First-principles data

Measurements on PdTe (P63/mmc) find a volume of 21.17 Å³/atom (diffraction). Calculations on palladium monotelluride (PdTe) (space group P6$_3$mc, #186) with PET-OMAD-S (machine-learned potential) (remark: doubtful: it relaxed to a cell whose proportions differ from the given one's by over 8%) yield a cell volume per atom of 26.6 A^3/atom.